DFT results

When Ba3HfTi2O9 in Amm2, No. 38 is calculated with DFT-r2SCAN, the mean electron effective mass is 0.97 m_e.
When Nb2CrCo3 in P63/mmc is calculated with DFT (LDA), the density of states within about 0.4 eV of the Fermi level is 1.233 states/eV per atom.
We ran DFT-PBEsol on zinc blende TiC and found that its bulk modulus is 175 GPa. In experiments on TiC (Fm-3m), the bulk modulus is 247 GPa (initial value from lattice parameter compression, shock-based marker pressure scale, high-pressure X-ray diffraction).
When Nb4VN5 in R-3m, No. 166 is calculated with DFT-PBE, the density of states within about 0.2 eV of the Fermi level is 0.587 states/eV per atom.
We ran vdW-DF-C09 on LiAsBr4 in R-3m, No. 166 (remark: without LO-TO splitting) and found that its highest zone-center phonon frequency is 272 cm-1.
We ran DFT-PBE on CoPt2PdSi4 in Pm, No. 6 (under biaxial strain of +1% in the (100) plane) and found that its lattice constant a is 5.405 Å, its lattice constant b is 3.542 Å, its lattice constant c is 6.055 Å, its density is 9.567 g/cm³, its mean distance to the nearest neighbour is 2.380 Å and its shortest distance from Pt to its first shell of neighbours is 2.414 Å.
When AgBiOTe in P4/nmm, No. 129 is calculated with DFT-PBEsol, the volume is 20.6 Å³/atom.
When ZnN2H4S in P21, No. 4 is calculated with DFT-PBEsol, the volume is 10.0 Å³/atom.
When VMoN2 in P-6m2, No. 187 is calculated with DFT-PBE, the volume is 9.4 Å³/atom.
We ran DFT-PBEsol on zinc-blende InSb in F-43m (+1% biaxial strain in the (001) plane) (remark: doubtful: differences from other cells or methods may come from unequal k-meshes, smearings or other settings; without LO-TO splitting) and found that its highest zone-center phonon frequency is 171 cm-1. When unstrained InSb (zinc blende, F-43m) is measured, the highest zone-centre phonon is 180 cm⁻¹ (Raman spectroscopy).
We ran PET-MAD-S 1.6 (machine-learned potential) on TaTi2C3 in Immm, No. 71 and found that its volume is 10.5 Å³/atom.
When WNbGe2Si2 in P4mm, No. 99 is calculated with DFT-PBE, the formation energy is -0.23 eV/atom.
We ran DFT-r2SCAN on SrV2Ru2O9 in Cmc21 and found that its largest spin moment on one atom is 0.690 μB.
We ran DFT-PBEsol on Ti2SiGe in Pmmm, No. 47 ([010]–[001] shear strain: +3%) and found that its mean distance to the nearest neighbour is 2.616 Å, its shortest distance from Ti to its first shell of neighbours is 2.616 Å and its longest distance from Ti to its first shell of neighbours is 2.919 Å.
When HfTiO4 in I-4m2 (at 5 GPa) is calculated with DFT-HSE06, the theoretical band gap is 3.74 eV. Measurements on HfTiO4 (orthorhombic, Pbcn) find an optical gap of 3.42 eV (film, annealed, indirect allowed transition, XPS Hf:Ti 0.38:0.62, optical absorption).
When MgAg in R-3m is calculated with EAM (force field) (remark: doubtful: it relaxed to a cell whose proportions differ from the given one's by over 8%), the elastic Debye temperature is 231.6 K.
When K2Na2PBr in P4mm is calculated with MS2, the mean electron effective mass is 0.20 m_e.
We ran HSE06@PBE on AlTaN2O in C2/m, No. 12 (under biaxial strain of +2.4% in the (001) plane) and found that its theoretical band gap is 2.60 eV.
We ran SevenNet-0 (machine-learned potential) on ZrSn3S7Te in R3m and found that its elastic constant C44 is 12.00 GPa, its Poisson's ratio (Hill average) is 0.296, its longitudinal speed of sound in a polycrystal is 3.292 km/s, its transverse speed of sound in a polycrystal is 1.772 km/s and its elastic Debye temperature is 200.8 K.
When RuNiGe4 in R-3m (+2% uniaxial strain along [11-20]) is calculated with DFT-PBEsol, the volume is 16.0 Å³/atom.
We ran DFT-PBEsol on tetrataenite (NiFe) (under biaxial strain of +0.75% in the (001) plane) and found that its density of states within about 0.2 eV of the Fermi level is 0.639 states/eV per atom, its mean Fermi velocity is 4.591 10⁵ m/s, its spin polarisation near the Fermi level is -38.71 %, its largest spin moment on one atom is 2.589 μB, its energy relative to the unstrained cell is 0.704 meV/atom and its mean in-plane stress, positive in tension is 2.160 GPa. Experimentally, unstrained Fe0.5Ni0.5 (alloy, Fm-3m) has an ordered moment of 2.6 μB (for Fe, neutron diffraction and magnetometry).
When CuPt-ordered InGaP2 in R3m (-3.6% biaxial strain in the (10-10) plane) is calculated with GFN1-xTB (tight binding), the lowest optical phonon at the zone centre (negative if imaginary) is 40.61 cm⁻¹.
When WMoTe4 in Cm is calculated with PBE+D3(BJ), the lowest optical phonon at the zone centre (negative if imaginary) is 72.47 cm⁻¹.
When L12 LaPd3 in Pm-3m, No. 221 (under biaxial strain of -2% in the (001) plane) is calculated with DFT-PBE (remark: without LO-TO splitting), the highest zone-center phonon frequency is 163 cm-1.